antiperovskite Lu3InN (Pm-3m)
functional: PBE
net magnetic moment: 0.00 μB/atom

KBiNi2O4 (P4/mmm)
functional: r2SCAN+rVV10
net magnetic moment: 0.00 μB/atom

Ni(NH3)2I2 (Cm)
functional: r2SCAN+rVV10
volume: 14.7 Å³/atom

LiGdW2O8 (P-1)
functional: r2SCAN+U
remark: the magnetic order is undecided
net magnetic moment: 0.58 μB/atom

Co2NiPt (Imma)
functional: r2SCAN
net magnetic moment: 1.24 μB/atom

wolframite InNbO4
functional: r2SCANh
calculated band gap: 4.67 eV

MnCr2Se4 (Fd-3m)
functional: r2SCAN
largest atomic moment: 4.24 μB
magnetisation: 0.85 T
lead of parallel spins over the best other order: 37 meV per magnetic atom

BiGaO3 (Cm), gap: HSE06, wavelength: 589, thickness: 500
functional: r2SCAN+rVV10 with independent particles and HSE06's gap, where absorption reaches 1 per μm
remark: by direct transitions alone, 0.76 eV above the indirect gap
photon energy at which absorption reaches 1 per μm: 4.02 eV

tetragonal LaVO4, compare: elements
functional: PBEsol
band gap in PBEsol: 3.04 eV
experiment: LaVO4 (monoclinic monazite, P21/c): band gap 3.4 eV (powder, 300 K, diffuse reflectance)

KClO4 (I41/amd)
functional: PBE
net magnetic moment: 0.00 μB/atom

PtIn2 (Fm-3m)
functional: r2SCAN
formation energy: -0.61 eV/atom

LuAgF4 (P21/m)
functional: HSE06
net magnetic moment: 0.00 μB/atom